Simulation summary

Compound & Symmetry & System & Theory & Remark & Result & observed \\
\hline
CdAlGaTe$_4$ & I-4 & - & RPBE+D3 & - & formation energy from the elements -0.43 eV per atom & - \\
ZrTa$_2$C$_3$(10-10) slab & P-3m1 & 5.5 Å slab & SCAN & - & DOS within ~0.2 eV of E$_F$ 0.466 states/eV per atom & - \\
AlCu & R-3m & - & EAM (force field) & - & atomic volume 13.0 Å^3/atom & AlCu (C2/m): volume = 14.03 Å³/atom (diffraction) \\
Sn$_2$Si$_3$C$_5$ & P3m1 & - & SevenNet-0 (machine-learned potential) & - & modulus of rigidity (Hill average) 95.66 GPa; VRH Young's modulus 244.2 GPa; elastic stiffness constant C$_{11}$ 326.0 GPa; elastic stiffness constant C$_{12}$ 131.9 GPa; elastic stiffness constant C$_{13}$ 94.43 GPa; elastic stiffness constant C$_{33}$ 343.3 GPa & - \\
Ge3Si3N8 & C2 & O substituting for N (site 2 of 4), 1 in 16 & DFT (PBEsol) & - & a 9.352 Å; b-axis length 6.719 Å; c 6.530 Å; mean distance between the dopant and its 3 nearest neighbours 1.925 Å; volumetric strain based on volume per atom 1.703 % & - \\
SrZrO$_2$ & R3m & - & DFT-LDA & - & calculated direct band gap 0.675 eV & - \\
AgAlTe$_2$(110) slab & I-42d & 8.8 Å slab & DFT-LDA & - & electron affinity 4.18 eV & - \\
Sn$_3$SiS$_8$ & C2 & - & DFT (PBEsol) & - & CBM effective mass 0.42 m_e & - \\
CuAl$_2$S$_4$ & - & Sn substitutional on Al (4-fold site) in a sheet, 1-in-8 replacement & DFT (PBEsol) & doubtful & vacuum work function 6.64 eV & - \\
LaTiGe2 & Cmcm & (001) surface, 10.4 Å film & r2SCAN meta-GGA & doubtful: it includes the strain energy of another functional's geometry & surface formation energy 1.38 J m⁻² & - \\
CaCu5 & P6/mmm & - & revPBE & - & formation energy from the elements -0.11 eV per atom & - \\
Ga$_2$GeSiO$_7$ & Cm & - & HSE06@PBE & - & calculated energy gap 4.87 eV & - \\